A15 Nb3Te: calculated and measured properties

Band gap. Calculations give 0.00 eV with PBEsol, 0.00 eV with LDA (VWN), 0.00 eV with HSE06 with spin-orbit coupling, 0.00 eV with SCAN, 0.00 eV with r²SCAN+SOC, 0.00 eV with LDA, 0.00 eV with WC, 0.00 eV with M06-SX, 0.00 eV with MS-PBEl, 0.00 eV with MS-B86bl, 0.00 eV with r2SCAN, 0.00 eV with mBEEF, 0.00 eV with N12 and 0.00 eV with HSE06. Measurements give 0 eV (A15, a metal, no gap).

Superconducting temperature. Calculations give 3.7 K with r2SCAN, 2.8 K with isotropic Eliashberg theory in PBEsol, 4 K with r²SCAN, by McMillan's formula, 3.2 K with PBEsol + SOC, by Allen and Dynes formula, 4.1 K with r²SCAN, by Allen and Dynes formula, 2.9 K with anisotropic Eliashberg theory in PBEsol, 3.7 K with isotropic Eliashberg theory in r²SCAN, 3.9 K with anisotropic Eliashberg theory in r²SCAN, 3.1 K with PBEsol + SOC, by McMillan's formula and 2.9 K with PBEsol + SOC. Measurements give 2.5 K (A15).

Lattice constant a. Calculations give 5.269 Å with r2SCAN and 5.226 Å with PBEsol. Experiment gives 5.261 Å.